Calculated properties

With TASK, we obtain for Nb2MoCo (P4/mmm) (+1.2% uniaxial strain along [001]) an electronic DOS in a window of about ±0.2 eV centered on the Fermi energy of 0.604 states/eV per atom, a Fermi-surface average of v_F of 4.121 10⁵ m/s, an electron spin polarization in an energy window around E_F of 39.75 % and a maximum local spin moment of 1.773 Bohr magnetons.
With PBEsol, we obtain for Zr₄LiZn₃ (P4/mmm, No. 123) an elastic stiffness constant C33 of 107.4 GPa, an elastic stiffness constant C44 of 56.12 GPa, a Poisson's ratio ν_H in the Hill approximation of 0.342, a polycrystalline longitudinal sound velocity of 4.590 km s⁻¹, a S-wave velocity of the polycrystalline material of 2.252 km s⁻¹ and a Debye temperature Θ_D from the average sound velocity of 287.8 K.
Calculations on BeTe (P4₂/mnm, No. 136) (+1% uniaxial strain along [110]) with r2SCAN+D4 yield an ε(0) of 7.9.
With LAK, we obtain for Mo₆AlSn (Pm3̄, No. 200) a V/N of 16.5 Å^3/atom.
Calculations on Ca2BiSb2 (Immm) (-1.2% biaxial strain in the (100) plane) with rMS-RPBEl yield a V/N of 30.9 Å^3/atom.
With PBEsol, we obtain for ScZn₂SbO₆ (R3, No. 146) a direction-averaged optical dielectric constant of 4.706, a n_avg (long-wavelength limit, mean over directions) of 2.169 and a Δn (n_e − n_o) of -0.035.
Calculations on tetragonal Fe₂B (I4/mcm, No. 140) (at 8 GPa) with HSE06 yield an electronic DOS in a window of about ±0.2 eV centered on the Fermi energy of 0.234 states/eV per atom, an electron spin polarization in an energy window around E_F of 0.17 % and a maximum local spin moment of 2.784 Bohr magnetons. In the lab, Fe2B (tetragonal CuAl2-type, I4/mcm) at ambient pressure shows an ordered moment of 1.9 μB (for Fe).
Calculations on ZrTiNbN3 (Imm2) with HSE06 yield an electronic DOS in a window of about ±0.2 eV centered on the Fermi energy of 0.286 states/eV per atom.
Calculations on SbPO₄ (Cmcm, No. 63) with LDA yield a frequency of the lowest Γ-point optical mode (negative values denote imaginary frequencies) of -34.62 cm⁻¹.
With PBEsol, we obtain for NiCuIn₄ (I422, No. 97) (remark: doubtful) an electronic DOS in a window of about ±0.2 eV centered on the Fermi energy of 0.439 states/eV per atom.
Calculations on Sc₄S₃O₃ (C2, No. 5) with HSE06 yield a CBM effective mass of 0.63 m0.
Calculations on Zr₄Cu (I4/mmm, No. 139) with HSE06 yield a calculated bandgap of 0.00 eV.
Calculations on ZnV₂O₆ (C2, No. 5) with PBEsol (remark: doubtful: this method may have relaxed the cell to another structure than the given one) yield a unit cell dimension a of 9.799 angstrom, a cell parameter along the b axis of 3.600 angstrom, a lattice parameter c of 6.741 angstrom, a mass density of 3.706 g/cm³, a mean distance to the closest neighbouring atom of 1.737 angstrom and a conventional unit cell angle β of 97.18 degrees. Measurements on ZnV2O6 (C2) find a density of 4.38 g/cm³ (single crystal, X-ray density).
With r2SCAN+D3(BJ), we obtain for Sn₃S₅Se (P31m, No. 157) (-1.5% biaxial strain in the (0001) plane) a unit cell dimension a of 6.289 angstrom, a lattice parameter c of 6.084 angstrom, a mass density of 4.745 g/cm³, a mean distance to the closest neighbouring atom of 2.565 angstrom, a shortest Sn–neighbor distance in the first coordination shell of 2.551 angstrom and a distance from Sn to its farthest first-shell neighbor of 2.666 angstrom.
Calculations on Na2InGaSe4 (I-4) (at 1 GPa) with PBE0-1/3 yield a calculated minimum direct band gap of 3.866 eV.
With PBEsol, we obtain for K2SrI4 (C2/m) a V/N of 44.7 Å^3/atom.
Calculations on CaYSb (P4/nmm, No. 129) (on the lattice of CaScSb) with PBEsol yield an electronic DOS in a window of about ±0.2 eV centered on the Fermi energy of 1.027 states/eV per atom, a ħω_p (directional average) of 1.752 eV, a free-carrier plasma energy in the ab plane of 1.807 eV, a direction-averaged ρλ of 32.46 10⁻¹⁶ Ω m² and an ab-plane ρ × λ of 30.00 10⁻¹⁶ Ω m².
With LDA, we obtain for B₂NAs (I4̄2d, No. 122) a calculated bandgap of 2.11 eV.
Calculations on HfTiMnIr (P4mm, No. 99) with LDA yield a frequency of the lowest Γ-point optical mode (negative values denote imaginary frequencies) of 115.4 cm⁻¹.
With PBEsol, we obtain for Sc₄GaAl₃N₈ (R3m, No. 160) a heat of formation of -1.50 eV per atom.
Calculations on BaMgIn₃ (I4̄m2, No. 119) with AM05 yield an electronic DOS in a window of about ±0.2 eV centered on the Fermi energy of 0.325 states/eV per atom.
With HSE06, we obtain for La₂ZnGa (Pmm2, No. 25) (remark: without LO-TO splitting) a highest Γ-point phonon frequency of 154 cm⁻¹.
Calculations on Ca₃BiBrCl₂ (P4/mmm, No. 123) with PET-OMAD-S (machine-learned potential) yield an elastic stiffness constant C44 of 14.67 GPa, a Poisson's ratio ν_H in the Hill approximation of 0.243, a polycrystalline longitudinal sound velocity of 4.051 km s⁻¹, a S-wave velocity of the polycrystalline material of 2.360 km s⁻¹ and a Debye temperature Θ_D from the average sound velocity of 249.0 K.
Calculations on BaAg₂SiSTe₃ (Cm, No. 8) with MACE-MPA-0 (machine-learned potential) yield a bulk modulus B of 30 GPa.
Calculations on BaSbAs (P3m1) with HSEsol (remark: doubtful) yield a Fermi-surface average of v_F of 6.047 10⁵ m/s.
Calculations on Nb₁₀CoRh (C2/m, No. 12) (+3% biaxial strain in the (100) plane) with rVV10 yield an electronic DOS in a window of about ±0.4 eV centered on the Fermi energy of 0.994 states/eV per atom.
With PBEsol, we obtain for Mg4GeSn (R-3m) a bulk modulus B of 48 GPa.
Calculations on Ag₃Ga₂ (P3̄m1, No. 164) with PBEsol (remark: without LO-TO splitting) yield a highest Γ-point phonon frequency of 186 cm⁻¹.
Calculations on Mg₆La₄CuAg (Fmm2, No. 42) with HSE06 yield a bulk modulus B of 36 GPa.
With r2SCAN, we obtain for Ca₂La₄Mn₂ON (I4/mmm, No. 139) a magnetization M of 0.79 Bohr magnetons per atom.
With HSE06, we obtain for Ni₃Ag (Pm3̄m, No. 221) an electronic DOS in a window of about ±0.2 eV centered on the Fermi energy of 0.627 states/eV per atom, an electron spin polarization in an energy window around E_F of -63.03 %, an elastic stiffness constant C44 of 98.52 GPa and a maximum local spin moment of 0.774 Bohr magnetons.
Calculations on TaP (Pnma, No. 62) with LDA yield an electronic DOS in a window of about ±0.2 eV centered on the Fermi energy of 0.326 states/eV per atom.